Computed values

HSE06 hybrid DFT run on Os (P63/mmc) finished: orientation-averaged shear modulus G = 305 GPa, orientation-averaged Young's modulus = 749 GPa, ν (polycrystalline) = 0.227, elastic modulus C11 = 838 GPa, elastic modulus C12 = 248 GPa, elastic modulus C13 = 249 GPa [measured: shear modulus 275.2 GPa (single crystal, Hill average of measured single-crystal constants), Young's modulus 675.2 GPa (single crystal, Hill average of measured single-crystal constants), Poisson's ratio 0.25 (hcp, 298 K, annealed), C11 749.5 GPa (single crystal, 300 K), C12 229.9 GPa (single crystal, 300 K), C13 217.8 GPa (single crystal, 300 K)]
revPBE run on aluminium nitride finished: orientation-averaged shear modulus G = 119 GPa, orientation-averaged Young's modulus = 294 GPa, ν (polycrystalline) = 0.238, elastic modulus C11 = 364 GPa, elastic modulus C12 = 122 GPa, elastic modulus C13 = 93.6 GPa [measured: shear modulus 131 GPa, Young's modulus 350 GPa (hexagonal, ceramic, approximate), Poisson's ratio 0.24 (ceramic), C11 411 GPa (wurtzite, single crystal, Brillouin scattering), C12 149 GPa, C13 98.9 GPa (single crystal, ultrasonic pulse-echo)]
r2SCAN meta-GGA run on scheelite-type barium molybdate(VI) finished: orientation-averaged shear modulus G = 25.7 GPa, orientation-averaged Young's modulus = 67.9 GPa, ν (polycrystalline) = 0.321, elastic modulus C11 = 97.7 GPa, elastic modulus C12 = 56.3 GPa, elastic modulus C13 = 45.0 GPa
HSEsol run on huntite-type gadolinium ferroborate finished: orientation-averaged shear modulus G = 60.2 GPa, orientation-averaged Young's modulus = 164 GPa, ν (polycrystalline) = 0.358, elastic modulus C11 = 356 GPa, elastic modulus C12 = 204 GPa, elastic modulus C13 = 119 GPa
revTPSS run on PbAlO(BO3) (Pnma) finished: orientation-averaged shear modulus G = 48.7 GPa, orientation-averaged Young's modulus = 121 GPa, ν (polycrystalline) = 0.245, elastic modulus C11 = 78.1 GPa, elastic modulus C12 = 32.2 GPa, elastic modulus C13 = 82.6 GPa
r²SCANh run on CaWO4 (I41/a) finished: orientation-averaged shear modulus G = 39.3 GPa, orientation-averaged Young's modulus = 102 GPa, ν (polycrystalline) = 0.302, elastic modulus C11 = 156 GPa, elastic modulus C12 = 67.9 GPa, elastic modulus C13 = 48.4 GPa [measured: shear modulus 37.41 GPa (tetragonal, 293 K, Hill average of single-crystal elastic constants), Young's modulus 96 GPa, Poisson's ratio 0.299 (tetragonal, 293 K, Hill average of single-crystal elastic constants), C11 150.6 GPa (4.2 K, ultrasound velocities), C12 62.6 GPa (tetragonal, single crystal, 298 K), C13 50.4 GPa (single crystal, 293 K)]
HSE06 hybrid DFT run on hexagonal close-packed elemental magnesium finished: orientation-averaged shear modulus G = 20.8 GPa, orientation-averaged Young's modulus = 52.7 GPa, ν (polycrystalline) = 0.266, elastic modulus C11 = 62.3 GPa, elastic modulus C12 = 26.1 GPa, elastic modulus C13 = 22.0 GPa [measured: shear modulus 17.3 GPa (A3, 298 K), Young's modulus 44.3 GPa (hcp, polycrystal), Poisson's ratio 0.291 (293 K, isotropic aggregate), C11 58.5 GPa (hexagonal, single crystal, 293 K, isothermal), C12 26.1 GPa (hcp), C13 21.7 GPa (single crystal, 298 K, adiabatic, ultrasonic pulse)]
r²SCANh run on KNbO3 (Pm-3m) finished: orientation-averaged shear modulus G = 130 GPa, orientation-averaged Young's modulus = 322 GPa, ν (polycrystalline) = 0.236, elastic modulus C11 = 441 GPa, elastic modulus C12 = 84.7 GPa, elastic modulus C13 = 84.7 GPa [measured: C11 255 GPa (cubic perovskite), C12 80 GPa (cubic perovskite)]
vdW-DF-cx run on L12 Rh3Nb finished: orientation-averaged shear modulus G = 163 GPa, orientation-averaged Young's modulus = 410 GPa, ν (polycrystalline) = 0.256, elastic modulus C11 = 440 GPa, elastic modulus C12 = 199 GPa, elastic modulus C13 = 199 GPa
revPBE+D3 run on Mn3O4 (I41/amd) (remark: D3 may have made this false) finished: orientation-averaged shear modulus G = 39.9 GPa, orientation-averaged Young's modulus = 108 GPa, ν (polycrystalline) = 0.355, elastic modulus C11 = 233 GPa, elastic modulus C12 = 83.4 GPa, elastic modulus C13 = 92.8 GPa
LAK run on chalcopyrite zinc silicon diphosphide finished: orientation-averaged shear modulus G = 62.4 GPa, orientation-averaged Young's modulus = 153 GPa, ν (polycrystalline) = 0.225, elastic modulus C11 = 152 GPa, elastic modulus C12 = 59.7 GPa, elastic modulus C13 = 65.1 GPa
LAK run on C15 HfV2 (Fd-3m) finished: orientation-averaged shear modulus G = 52.1 GPa, orientation-averaged Young's modulus = 137 GPa, ν (polycrystalline) = 0.316, elastic modulus C11 = 194 GPa, elastic modulus C12 = 61.8 GPa, elastic modulus C13 = 106 GPa [measured: Poisson's ratio 0.37 (300 K, ultrasonic), C11 128 GPa (Laves C15, 200 K), C12 102 GPa (Laves C15, 200 K)]
DFT (PBE) run on antifluorite Mg2Sn (Fm-3m) finished: orientation-averaged shear modulus G = 27.9 GPa, orientation-averaged Young's modulus = 68.2 GPa, ν (polycrystalline) = 0.221, elastic modulus C11 = 71.9 GPa, elastic modulus C12 = 25.2 GPa, elastic modulus C13 = 25.2 GPa [measured: shear modulus 34.2 GPa (Voigt average from measured stiffnesses), C11 82 GPa, C12 20.8 GPa]
PBE+D3 run on tetraboron carbide (#8) finished: orientation-averaged shear modulus G = 202 GPa, orientation-averaged Young's modulus = 474 GPa, ν (polycrystalline) = 0.175 [measured: B4C (R-3m): shear modulus 186 GPa (300 K), Young's modulus 448 GPa (ceramic, hot pressed), Poisson's ratio 0.17 (ceramic, density 2.52 g/cm3)]
r2SCAN meta-GGA run on Cu2Y (#74) finished: orientation-averaged shear modulus G = 18.5 GPa, orientation-averaged Young's modulus = 51.7 GPa, ν (polycrystalline) = 0.401, elastic modulus C11 = 134 GPa, elastic modulus C12 = 65.1 GPa, elastic modulus C13 = 95.6 GPa
vdW-DF2 run on chalcopyrite zinc germanium diarsenide (#122) finished: orientation-averaged shear modulus G = 30.4 GPa, orientation-averaged Young's modulus = 74.5 GPa, ν (polycrystalline) = 0.227, elastic modulus C11 = 73.8 GPa, elastic modulus C12 = 31.0 GPa, elastic modulus C13 = 31.5 GPa